Computed values

indium arsenate (#88), in the BiAsO4 lattice by SevenNet-l3i5 (machine-learned potential) => lowest optical phonon at the zone centre (negative if imaginary) -77.24 cm⁻¹
TiAuNiAl (#216) by r2SCAN+rVV10 => theoretical band gap 0.00 eV
ZnAl4As4S (#160), (0001) in-plane biaxial strain of +2.4%, no out-of-plane cell relaxation by AM05 => theoretical band gap 1.26 eV
BiSb3S2Te4 (#160) by rVV10 => hole mass (harmonic mean over directions) 0.235 m_e
α-Sr2VO4, (001) in-plane biaxial strain of +3%, no out-of-plane cell relaxation by LDA => net magnetic moment 0.10 μB/atom
In2Al5As7 (#119) by rMS-RPBEl => theoretical smallest direct gap 1.429 eV
Ba2Ir2Zn (#71) by PBEsol => lowest optical phonon at the zone centre (negative if imaginary) 41.66 cm⁻¹, electron-phonon coupling constant λ 0.914, electrons' mean free path at 300 K 4.238 nm
Ni5PdCu2 (I4/mmm) by PBEsol => theoretical band gap 0.00 eV
Ruddlesden-Popper Ba2ZrO4 (I4/mmm), +1% uniaxial strain along [100] by vdW-DF => volume 18.0 Å³/atom; vs experiment: unstrained Ba2ZrO4 (I4/mmm): volume 17.16 Å³/atom (diffraction)
Rb2LaBiTe4 (P2/m), on the lattice of Cs2LaBiTe4 by HSE06 => theoretical smallest direct gap 2.112 eV
CdY2SiO6 (#148), in the CdLa2SiO6 lattice by HSE06 => theoretical band gap 4.69 eV
MnRh2Ga (Fm-3m), +0.75% uniaxial strain along [001] by r2SCAN => net magnetic moment 1.09 μB/atom
CdCl3 (#5) by HSE06 => formation energy -0.83 eV/atom
W2RuNi (#25), under uniaxial strain of +1% in the [001] direction by PBEsol => volume 13.9 Å³/atom
BaMgBiF (#129), (001) biaxial strain, ε = +1% by r2SCAN => energy relative to the unstrained cell 1.109 meV/atom, mean in-plane stress, positive in tension 0.652 GPa
BeZnSe2 (#115) by HSE06 => theoretical band gap 3.53 eV
MgHg2Zn3Te6 (#156), -3.6% axial strain along [0001] at fixed cross-section by HSE06 => theoretical band gap 1.32 eV
KCuF2 (#122) by HSE12+SOC => mean electron effective mass 0.57 m_e
Au4In7Sn (#215) by AM05 => volume 23.4 Å³/atom
Si6SnC2Ge3 (#42) by HSE12s => bulk modulus 102 GPa
ZrMo2O8 (C2/c), -2.25% uniaxial strain along [001] by r2SCAN+rVV10 => energy relative to the unstrained cell 3.347 meV/atom, uniaxial stress, positive in tension -3.733 GPa
Ba4Mg3ZnAl2 (#8) by PET-OMat-S (machine-learned potential) => shear modulus (Hill average) 10.27 GPa, Young's modulus (Hill average) 26.30 GPa, highest zone-centre vibration of the computed cell 262.7 cm⁻¹, energy of mixing from Ba2Zn2Al and Ba2Mg2Al in the Immm structure 7.727 meV/atom, Poisson's ratio (Hill average) 0.280, longitudinal speed of sound in a polycrystal 3.065 km/s
CdHgTe2 (#31) by SCAN+rVV10 => formation energy -0.23 eV/atom
WRe2S5Te (P3m1) by HSE06+D3(BJ) => volume 17.4 Å³/atom
Ba2BO3Cl (#164) by HISS+SOC => elastic constant C44 15.66 GPa, highest zone-centre vibration of the computed cell 1273 cm⁻¹, Poisson's ratio (Hill average) 0.305, longitudinal speed of sound in a polycrystal 4.431 km/s, transverse speed of sound in a polycrystal 2.348 km/s, elastic Debye temperature 288.8 K
MnFe7N2 (#139) by PBEsol (remark: doubtful: the cell and its end members may not have kept one structure) => energy of mixing from Mn4N and Fe4N in the Pm-3m structure -0.278 meV/atom
Ba2AuIn3 (#8), (001) biaxial strain, ε = +3% by PBEsol => density of states within about 0.2 eV of the Fermi level 0.759 states/eV per atom, energy relative to the unstrained cell 10.46 meV/atom, mean in-plane stress, positive in tension 1.812 GPa
lithium auride (#123), superlattice with 3/3 periodicity by vdW-DF2 => density of states within about 0.4 eV of the Fermi level 0.190 states/eV per atom
Na2SiGeH6 (#6) by PBEsol => transverse speed of sound in a polycrystal 2.224 km/s, elastic Debye temperature 314.4 K
AlBNAs (#25), in the AlBNP lattice by PBEsol => lowest optical phonon at the zone centre (negative if imaginary) 197.8 cm⁻¹
SrLaAsS (#160), [11-20], [0001] shear strain component = +1.8% by vdW-DF-cx => energy relative to the unstrained cell 1.381 meV/atom, shear stress 0.853 GPa
silica (#72) by HSE06+BSE => binding energy of the lowest direct exciton 1.156 eV, refractive index at 589 nm with excitons 1.593; vs experiment: SiO2 (amorphous): refractive index 1.46 (infrared); SiO2 (α-quartz, P3121): exciton binding energy 0.6 eV (single crystal, approximate, absorption edge minus first exciton peak)